Simulation summary

At the r2SCAN level, Zr2PdH2 (I4/mmm) shows an elastic constant (C11) of 156 GPa, an elastic constant (C12) of 117 GPa, an elastic constant (C13) of 135 GPa, an elastic constant (C33) of 198 GPa, an elastic constant (C44) of 54.4 GPa and an elastic constant (C66) of 16.0 GPa. According to r2SCAN, La3Mg7Al4 (C2/m) has a states at the Fermi level per eV per atom of its element (La 5d) of 0.77, a states at the Fermi level per eV per atom of its element (La 4f) of 0.061 and a states at the Fermi level per eV per atom of its element (Al 3p) of 0.37. According to r2SCAN, Zr3AlO (Cmcm) has an elastic constant (C44) of 73.0 GPa, an elastic constant (C55) of 102 GPa and an elastic constant (C66) of 132 GPa. According to r2SCAN, HfMoFe$_4$ (F$\bar{4}$3m) has a permittivity at 633 nm (ε1) of -2.1 and a permittivity at 633 nm (ε2) of 30. At the r²SCAN+rVV10 level, La$_{10}$Al$_5$Br$_4$ (I4/mcm) shows a volume of 29.5 Å³/atom. When it is measured, the volume is 29.56 Å³/atom (293 K, diffraction). At the r2SCAN level, Zr$_3$Mn$_2$Ag (P4/mmm) shows a magnetisation of 0.49 T and a spin polarisation at Fermi level of 3 %. At the r²SCAN+rVV10 level, Cs$_2$Ni$_3$S$_4$ (P6$_3$/mmc) shows a mean Bader charge (Cs) of 0.80 e, a mean Bader charge (Ni) of 0.49 e and a mean Bader charge (S) of -0.77 e. At the r2SCAN level, CaAg2Ga3 (P6/mmm) shows an interband ε2 (0.5 eV) of 34, an interband ε2 (0.75 eV) of 25, an interband ε2 (1 eV) of 59, an interband ε2 (1.25 eV) of 38, an interband ε2 (1.5 eV) of 20 and an interband ε2 (2 eV) of 10. According to r2SCAN, HfTiAu$_2$ (P4mm) has a sizes of spin moments (with spin-orbit coupling, Ti) of 0.46 μB. At the r2SCAN level, Ti2Ta3Nb2 (C2/m) shows a field gradient Vzz (Ti) of 1.08 ×10²¹ V/m², a field gradient's asymmetry (Ti) of 0.39, a quadrupole coupling size (Ti) of 6.45 MHz, a highest NQR line (Ti) of 1.36 MHz, a field gradient Vzz (Nb) of -1.71 ×10²¹ V/m² and a field gradient's asymmetry (Nb) of 0.62. According to r²SCAN+U+rVV10 shifted to the HSE06 gap, MnSn3Br6Cl2 (C2/m) has a refractive index at 589 nm (at 32° from c) of 2.34, a refractive index at 589 nm (along b) of 2.37 and a refractive index at 589 nm (at 29° from a) of 2.50. According to r2SCAN, CaPtCuGa$_2$ (P4/nmm) has a wavelength (dip in reflectance) of 520 nm and a reflectance (dip in reflectance) of 61 %.